According to HSEsol, Mg₇CdGa₁₆Te₁₆Se₁₆ (C2) has a volume of 28.2 Å³ per atom.
When Pr2Te4O11 (C2/c) is measured, the volume is 14.89 Å³/atom (diffraction). According to HSE06, Pr₂Te₄O₁₁ (C2/c) has a volume of 15.9 Å³ per atom.
At the r2SCAN+rVV10 level, NaHoHf2O6 (Imm2) shows a volume of 12.6 Å³ per atom.
According to HSE06, Be8Sn7GeAs16 (I-4) has a volume of 21.8 Å³ per atom.
According to r2SCAN+rVV10, AuBiSb (C2) has a volume of 28.3 Å³ per atom.
In experiments on Ca3GeO (Pnma), the volume is 21.12 Å³/atom (diffraction). At the r2SCAN+rVV10 level, Ca₃GeO (Pnma) shows a volume of 20.6 Å³ per atom.
At the r²SCAN level, AgHg₂AlTe₄ (I-42m) shows a volume of 33.0 Å³ per atom.
According to r2SCAN+rVV10, Zn2BeO3 (Cc) has a volume of 9.8 Å³ per atom.
According to revTPSS, ZrCuSiAs (P4/nmm) has a volume of 15.8 Å³ per atom.
In the lab, K3Cr(O2)4 (I-42m) shows a volume of 14.14 Å³/atom (173 K, diffraction). According to r²SCAN, K₃Cr(O₂)₄ (I-42m) has a volume of 14.1 Å³ per atom.
At the HSE06 level, SrYCuTe₃ (Cmcm) shows a volume of 29.9 Å³ per atom.
At the r²SCAN level, Cu₈FeGa₇O₁₆ (P1) shows a volume of 11.7 Å³ per atom.
According to r2SCAN+rVV10, InSn₂Te₃ (P-3m1) has a volume of 30.9 Å³ per atom.
According to r²SCAN, V₅AlC₂ (Immm) has a volume of 11.4 Å³ per atom.
At the r²SCAN level, InB₃O₆ (Ibam) shows a volume of 9.2 Å³ per atom.
As measured, Ho2Al3Si2 (C2/m) has a volume of 18.62 Å³/atom (diffraction). According to r²SCAN, Ho₂Al₃Si₂ (C2/m) has a volume of 18.7 Å³ per atom.
According to r²SCAN, Sc₇HfW₁₂O₄₈ (P1) has a volume of 18.5 Å³ per atom.
According to HSE06+D3, chalcopyrite Ga₂AsP has a volume of 20.8 Å³ per atom.
According to r2SCAN+rVV10, AgGa₃(NO₂)₄(NO₃)₁₆ (P1) has a volume of 12.2 Å³ per atom.
At the r²SCAN level, Y7CoAl24O48 (C2) shows a volume of 10.6 Å³ per atom.
In experiments on K2AgP (Cmcm), the volume is 28.14 Å³/atom (diffraction). At the r²SCAN level, K₂AgP (Cmcm) shows a volume of 28.1 Å³ per atom.
According to r²SCAN, Ho₂Rh₃Ga (R-3m) has a volume of 17.5 Å³ per atom.
At the HSE06 level, Mg₂Ge₂SbP₃ (C2) shows a volume of 24.0 Å³ per atom.
According to r²SCAN, Ta3NbV4O20 (Pm) has a volume of 16.5 Å³ per atom.